GeO₂ (Pna2₁) | SevenNet-0 (machine-learned potential) | atomic volume 16 Å3/atom; vs lab value: GeO2 (P42/mnm): volume 9.22 Å³/atom (diffraction)
TiCoAl (I4mm), -1.5% uniaxial strain along [001], other dimensions held | DFT (LDA) | average DOS within approximately ±0.2 eV of the Fermi level 0.885 states/eV per atom | mean Fermi velocity ⟨vF⟩ 2.367 10⁵ m/s | total energy per atom referenced to zero strain 1.985 meV/atom | uniaxial tensile stress (negative in compression) -3.239 GPa
MgTiAuCu (F4̄3m) | PET-MAD-S 1.6 (machine-learned potential) | lowest optical phonon frequency at Γ (imaginary shown as negative) 80.41 cm-1
CsKSe (P4/nmm) | PET-OMAD-S (machine-learned potential) | formation energy per atom -1.1 eV atom⁻¹
Ta₅Bi (Cmmm) | r2SCAN+D3(BJ)-ATM | average DOS within approximately ±0.4 eV of the Fermi level 0.652 states/eV per atom
PtSe (P4₂/mmc) | DFT (r2SCAN) | c33 271.8 GPa | c44 18.48 GPa | Poisson's ratio from the Hill-averaged bulk and shear moduli 0.401 | polycrystalline P-wave velocity 3.812 km s⁻¹ | isotropic aggregate VS 1.548 km s⁻¹ | θD from the mean sound velocity 187.2 K
Al3VO4Cl4 (Fmm2), on the lattice of Sc3VO4Cl4 | HSE06+D3(BJ) | net spin moment 0.2 Bohr magnetons per atom
Ba₂CN₂Cl₂ (C2/m) | DFT (r2SCAN) (remark: doubtful) | hole effective mass (harmonic mean over directions) 5.991 m_0
PdPtGe₂S₄Se₂ (Cm) | rVV10 | CBM effective mass 0.48 m_0
Mg₃In₂O₆ (R3m) | DFT (PBEsol) (remark: without LO-TO splitting) | top zone-centre optical mode 677 cm-1
SrPdCuGe₂ (I4̄m2), under 8 GPa | DFT (r2SCAN) | lowest optical phonon frequency at Γ (imaginary shown as negative) 58.92 cm-1
MgY₂GeO₆ (R3̄) | SevenNet-l3i5 (machine-learned potential) | lowest optical phonon frequency at Γ (imaginary shown as negative) 66.03 cm-1
Al₃As₂Sb (Imm2) | HLE17 | CBM effective mass 0.13 m_0
FeRuGa₆ (Pmn2₁) | B3LYP | atomic volume 17 Å3/atom
KNa₂BiBr₆ (R3) | TASK (remark: doubtful) | hole effective mass (harmonic mean over directions) 5.230 m_0
TaW₃CN₃ (P3m1) | DFT (r2SCAN) (remark: doubtful: it includes the strain energy of another functional's geometry) | formation energy per atom -0.2 eV atom⁻¹
MgGa₂GeN₄ (Pm) | DFT (PBEsol) | CBM effective mass 0.19 m_0
PbTl₂Se₂O₈ (R3̄m) | DFT (LDA) | CBM effective mass 0.52 m_0
InGa₃P₂As₂ (Amm2) | DFT (LDA) | atomic volume 22 Å3/atom
CuCd (Pnma) | DFT (r2SCAN) | atomic volume 16 Å3/atom
Ta2Nb (C2/m) | DFT (PBEsol) | cell length a 4.644 angstrom | b 4.627 angstrom | cell length c 5.440 angstrom | ρ 14.29 g/cm^3 | average nearest-neighbor distance ⟨dNN⟩ 2.828 angstrom | avg. distance from Nb to its 8 NNs 2.832 angstrom
MgScNO (P4/mmm), under 2.5 GPa | hybrid DFT (HSE06) | calculated band gap 2.0 eV
L12 Pd₃Au | OFR2 (remark: doubtful) | mean Fermi velocity ⟨vF⟩ 2.547 10⁵ m/s
TiAgF6 (P-1) | SevenNet-l3i5 (machine-learned potential) (remark: without LO-TO splitting) | top zone-centre optical mode 566 cm-1